Within PET-OMAD-S (machine-learned potential), AgMo (Cmmm) (uniaxial strain ε = -1% along [001]) (remark: without LO-TO splitting) is found to have a highest optical phonon frequency at Γ of 215 1/cm.

Within DFT (PBEsol), AlGaInAs₃ (P3m1) (remark: without LO-TO splitting) is found to have a highest optical phonon frequency at Γ of 354 1/cm.

Mo₃TaN₄ (R3̄m) was studied in PET-OMat-S (machine-learned potential) (remark: without LO-TO splitting), where its highest optical phonon frequency at Γ equals 539 1/cm.

Within DFT (PBE), ScLiS₂ (R3̄m) ((0001) in-plane biaxial strain of -3%, no out-of-plane cell relaxation) (remark: without LO-TO splitting) is found to have a highest optical phonon frequency at Γ of 390 1/cm.

Within DFT (PBEsol), tetragonal TiSnO₃ (P4mm) (remark: without LO-TO splitting) is found to have a highest optical phonon frequency at Γ of 769 1/cm. Measurements on TiSnO3 (R-3) find a highest zone-centre phonon of 706 cm⁻¹ (powder, 300 K, Raman).

Ge was studied in GFN1-xTB (tight binding) (remark: without LO-TO splitting), where its highest optical phonon frequency at Γ equals 228 1/cm. When Ge (Fd-3m) is measured, the highest zone-centre phonon is 300.5 cm⁻¹ (diamond cubic, 300 K, micro-Raman spectroscopy).

Mg2AgCd (Fm-3m) (at 2 GPa) was studied in PET-MAD-S 1.6 (machine-learned potential) (remark: without LO-TO splitting), where its highest optical phonon frequency at Γ equals 239 1/cm.

ordered Si₀.₅Ge₀.₅ (Imm2) (-2.25% (100) biaxial strain) was studied in DFT (PBEsol) (remark: without LO-TO splitting), where its highest optical phonon frequency at Γ equals 507 1/cm. Experiment gives Si0.5Ge0.5 (diamond-type random alloy, Fd-3m) a highest zone-centre phonon of 490 cm⁻¹ (film, 300 K, Raman scattering).

Within PET-OMat-S (machine-learned potential), Cr₂Cs₄S₅ (Cm) (remark: without LO-TO splitting) is found to have a highest optical phonon frequency at Γ of 439 1/cm.

Within PET-MAD-S 1.6 (machine-learned potential), HgCdSTe (P4/mmm) (remark: without LO-TO splitting) is found to have a highest optical phonon frequency at Γ of 164 1/cm.

cubic TiSrO₃ (Pm3̄m) (with the lattice vectors of BaTiO₃) was studied in MACE-MPA-0 (machine-learned potential) (remark: without LO-TO splitting), where its highest optical phonon frequency at Γ equals 452 1/cm. Experiment gives unstrained TiSrO3 (cubic perovskite, Pm-3m) a highest zone-centre phonon of 546.1 cm⁻¹ (single crystal, 300 K, FTIR reflectivity).

Within SevenNet-l3i5 (machine-learned potential), TiSnPb₂O₆ (P4mm) (remark: without LO-TO splitting) is found to have a highest optical phonon frequency at Γ of 704 1/cm.

Within PET-OMat-S (machine-learned potential), Ni2TiAl (Fm-3m) (remark: without LO-TO splitting) is found to have a highest optical phonon frequency at Γ of 316 1/cm.

Within PBE+D3+SOC, trigonal Se (remark: doubtful: it relaxed to a cell whose proportions differ from the given one's by over 8%; without LO-TO splitting) is found to have a highest optical phonon frequency at Γ of 204 1/cm. Experimentally, it has a highest zone-centre phonon of 237 cm⁻¹ (trigonal selenium, single crystal, A1, Raman).

Within DFT (PBEsol), AlGa₂LuO₆ (R3) (remark: without LO-TO splitting) is found to have a highest optical phonon frequency at Γ of 666 1/cm.

Within PET-OMat-S (machine-learned potential), CaB₂CrO₆ (R3̄) (remark: without LO-TO splitting) is found to have a highest optical phonon frequency at Γ of 1154 1/cm.

Al₂Cu (I4/mmm) (with the lattice vectors of RuAl₂) was studied in PET-OMat-S (machine-learned potential) (remark: without LO-TO splitting), where its highest optical phonon frequency at Γ equals 374 1/cm.

wurtzite AlP (P6₃mc) (+1% (0001) biaxial strain) was studied in r2SCAN meta-GGA (remark: without LO-TO splitting), where its highest optical phonon frequency at Γ equals 430 1/cm.

ordered Ta₀.₂₅Nb₀.₇₅N (Pmm2) was studied in PET-OMAD-S (machine-learned potential) (remark: without LO-TO splitting), where its highest optical phonon frequency at Γ equals 661 1/cm.

Ge₂N₂O (Imm2) was studied in DFT (PBEsol) (remark: without LO-TO splitting), where its highest optical phonon frequency at Γ equals 874 1/cm.

Within PET-MAD-S 1.6 (machine-learned potential), Ti2SiGe (C2/m) (+2.4% biaxial strain in the (001) plane) (remark: without LO-TO splitting) is found to have a highest optical phonon frequency at Γ of 363 1/cm.

B2 RuV (Pm3̄m) was studied in r2SCAN meta-GGA (remark: without LO-TO splitting), where its highest optical phonon frequency at Γ equals 69 1/cm.

ordered In₀.₅Ga₀.₅Se (P6₃mc) (-1.5% (0001) biaxial strain) was studied in PET-OMat-S+D3(BJ) (machine-learned potential) (remark: without LO-TO splitting), where its highest optical phonon frequency at Γ equals 268 1/cm.

ordered PbGe₀.₅Sn₀.₅ (P3m1) was studied in PET-MAD-S 1.6 (machine-learned potential) (remark: without LO-TO splitting), where its highest optical phonon frequency at Γ equals 202 1/cm.

Within MACE-MPA-0 (machine-learned potential), SrAl2TiO6 (P-3m1) (remark: without LO-TO splitting) is found to have a highest optical phonon frequency at Γ of 894 1/cm.

Within PW91, AlSb (remark: without LO-TO splitting) is found to have a highest optical phonon frequency at Γ of 305 1/cm. Measurements on AlSb (F-43m) find a highest zone-centre phonon of 319 cm⁻¹ (infrared reststrahlen reflectivity).

Within DFT (PBEsol), In₂CuAsS₂ (I4̄m2) (with the lattice vectors of CuIn₂SbS₂) (remark: doubtful: differences from other cells or methods may come from unequal k-meshes, smearings or other settings; without LO-TO splitting) is found to have a highest optical phonon frequency at Γ of 274 1/cm.

cubic perovskite CaRbBr₃ was studied in SevenNet-0 (machine-learned potential) (remark: without LO-TO splitting), where its highest optical phonon frequency at Γ equals 188 1/cm.

ordered CoGe₀.₂₅Si₀.₇₅ (R3) (uniaxial strain ε = +0.5% along [0001]) was studied in GFN1-xTB (tight binding) (remark: without LO-TO splitting), where its highest optical phonon frequency at Γ equals 411 1/cm.

GaAs (uniaxial strain ε = +2% along [111]) was studied in MACE-MPA-0 (machine-learned potential) (remark: without LO-TO splitting), where its highest optical phonon frequency at Γ equals 245 1/cm. In the lab, unstrained GaAs (F-43m) shows a highest zone-centre phonon of 269.1 cm⁻¹ (polycrystal, 295 K, micro-Raman).

Y₂MgS₄ (P6̄m2) was studied in DFT (PBE) (remark: without LO-TO splitting), where its highest optical phonon frequency at Γ equals 428 1/cm.

SnO₂ (P6₂22) was studied in DFT (PBE) (remark: without LO-TO splitting), where its highest optical phonon frequency at Γ equals 853 1/cm. When SnO2 (rutile (cassiterite), P42/mnm) is measured, the highest zone-centre phonon is 773 cm⁻¹ (Raman).